TiCl$_{4}$ in P2/c | PBE+D3(BJ) | lattice constant a: 6.093 Å | lattice constant b: 7.183 Å | lattice constant c: 5.910 Å | density: 2.561 g/cm³ | mean distance to the nearest neighbour: 2.258 Å | β of the conventional cell: 108.0 ° [measured: TiCl4 (P21/c): density 2.06 g/cm³ (solid, below melting point)]
CdNiS2 in P3m1 | PBE | formation energy: -0.33 eV per atom
Pt in Fm-3m | MS2 | density of states within about 0.4 eV of the Fermi level: 1.444 states/eV per atom | Drude plasma energy (mean over directions): 9.023 eV | resistivity times mean free path, ρλ (mean over directions): 3.488 10⁻¹⁶ Ω m² [measured: plasma energy 5.15 eV (Drude fit by eye to infrared optical constants)]
BaAuBi in P6$_{3}$/mmc | PBE | bulk modulus: 39 GPa
ZrTiN$_{2}$ in C2/m | LDA | density of states within about 0.4 eV of the Fermi level: 0.382 states/eV per atom
hcp Mg in P6$_{3}$/mmc | PBE | density of states within about 0.4 eV of the Fermi level: 0.404 states/eV per atom
Ni$_{2}$MnFe in P-6m2, 1 + 1 superlattice | r2SCAN | net magnetic moment: 1.81 μB per atom
WZ AlAs | r2SCAN | hole mass (harmonic mean over directions): 0.328 m_e
AlGaAsP in Pmm2, 4 + 4 superlattice | PBE | mean distance from Al to its 4 nearest neighbours: 2.432 Å
Hg$_{2}$TeSe in P3m1, 4 + 4 superlattice | PBE | volume: 33.8 Å³ per atom
chalcopyrite MgGeP$_{2}$ | PBE | hole mass (harmonic mean over directions): 0.250 m_e
In$_{2}$SeS, freestanding sheet, two layers, turned 180°, Se over a hollow | PBE+D3(BJ) | binding energy of the two layers: 0.292 J/m²
CsKSn$_{2}$I$_{6}$ in P4/mmm, 1 + 1 superlattice | PET-OMat-S+D3(BJ) (machine-learned potential) | volume: 47.2 Å³ per atom
Fe$_{6}$NiPt in P4/mmm, 1 + 1 superlattice | EAM (force field) (remark: doubtful: it relaxed to a cell whose proportions differ from the given one's by over 8%) | bulk modulus: 193 GPa
SrLaGe$_{4}$ in P6/mmm, 1 + 1 superlattice | r2SCAN (remark: doubtful: it includes the strain energy of another functional's geometry) | formation energy: -0.57 eV per atom
hexagonal close-packed Zr | PBE | volume: 23.4 Å³ per atom [measured: volume 23.28 Å³/atom (diffraction)]